Calculated properties

Compound, Symmetry, Case, Functional, Remark, Result, measured
BiSbSe2Te, R3m, "sheet, 2 layers", r²SCAN+D3(BJ), doubtful, VBM depth below vacuum 5.5 eV, -
monoclinic SnC3O8, #5, "germanium dopant on a carbon site (Ge(C)) (site 2 of 2), sublattice concentration 1/6", vdW-DF2, doubtful: it includes the strain energy of another functional's geometry, substitution energy -2.5 eV, -
HfSn3O8, C222, "neutral Sn vacancy (site 1 of 2), 36-atom cell", GGA-PBEsol, -, net spin magnetic moment per cell 4 μB; maximum spin magnetic moment on a single atom 0.546 μB, -
C49-titanium disilicide (0 0 1), -, 7.1 Å thick layer, GGA-PBEsol, -, workfunction 4.5 eV, TiSi2 (Fddd): work function 4.53 eV (photoemission in ultrahigh vacuum)
orthorhombic PdNiSi2 (0 1 0), #26, 11.9 Å thick layer, GGA-PBE, -, N(E) within ~0.2 eV of E_F 0.471 states/eV per atom, -
black arsenic, -, "sheet, N = 2 layers", PBE+D3(BJ), -, CBM depth below vacuum 4.1 eV, -
InCu3O2, R-3m, -, MACE-MPA-0 (machine-learned potential), -, average volume per atom 16 Å3/atom, -
YSc2In2N5, Cm, "neutral N vacancy (next to 1 In, 3 Sc and 2 Y), 30-atom cell, from the pure elements", MACE-MPA-0 (machine-learned potential), -, formation energy 2.9 eV, -
Bi2InSbTe6, Pm, "sheet, 2 layers", HSE, -, calculated energy gap 0.4 eV, -
orthorhombic SnGeSi2O8, #35, "neutral vacant oxygen site (Vac(O)) (next to 1 Ge, 1 O, 1 Si and 1 Sn), 24-atom cell, chemical potentials of the pure elements", DFT-LDA, doubtful: it includes the strain energy of another functional's geometry, formation energy 4.2 eV, -
monoclinic arsenious sulfide, #14, "sheet, N = 2 layers", HSE, -, VBM depth below vacuum 6.3 eV, -
monoclinic Ta2W2GeSi7, #8, "arsenic dopant on a silicon site (As(Si)) (site 5 of 7), x_As = 3.57%", r²SCAN, -, a-axis length 7.996 Å; cell length b 4.622 Å; c 9.217 Å; average of the 10 shortest interatomic distances from the doping site 2.692 Å; ΔV_atom/V_atom 0.457 %, -